{"compound": "3R-YCuO2", "system": "ε_biax = -1% in the (11-20) plane", "method": "WC", "theoretical minimum vertical band gap [eV]": 2.689}
{"compound": "rhombohedral RbKNb2O6", "space_group": "R3m, #160", "method": "r2SCAN", "wavenumber of the lowest-lying optical phonon at the Brillouin zone centre (negative if imaginary) [cm⁻¹]": 154.4, "mean clamped-ion dielectric constant": 4.780, "long-wavelength index of refraction (isotropic average)": 2.186, "birefringence Δn (n_e − n_o)": -0.117}
{"compound": "CaBi", "space_group": "P63/mmc", "system": "+1.6% biaxial strain in the (0001) plane", "method": "LDA", "density of states within about 0.2 eV of the Fermi energy [states/eV per atom]": 0.334, "avg. Fermi velocity v_F [10⁵ m/s]": 7.588, "mean in-plane normal stress in the tension-positive convention [GPa]": 1.352}
{"compound": "rhombohedral Hf2TiN2", "space_group": "R-3m, #166", "system": "in the Hf2ZrN2 lattice", "method": "PBEsol", "ρλ along the c-axis [10⁻¹⁶ Ω m²]": 20.46}
{"compound": "monoclinic La4AlGa3", "space_group": "Cm, #8", "system": "under biaxial strain of +2% in the (001) plane, other dimensions fixed", "method": "r2SCAN", "average distance from each atom to its closest neighbor [angstrom]": 2.980, "minimum first-shell distance around Ga [angstrom]": 2.659, "longest Ga–X distance (X = first-shell neighbor) [angstrom]": 2.685}
{"compound": "orthorhombic Al2Ga2Sb3P", "space_group": "Cmm2, #35", "method": "LDA (VWN)", "remark": "doubtful: the gap is so narrow that the bands may be crossed or inverted", "theoretical band gap [eV]": 0.1}
{"compound": "trigonal BaCu2S2", "space_group": "P-3m1, #164", "method": "HSE06", "volume per atom [A^3/atom]": 20, "measured": "BaCu2S2 (Pnma): volume 19.67 Å³/atom (diffraction)"}
{"compound": "RuPdZnGa", "space_group": "Pmmm", "method": "HSE06", "theoretical band gap [eV]": 0.0}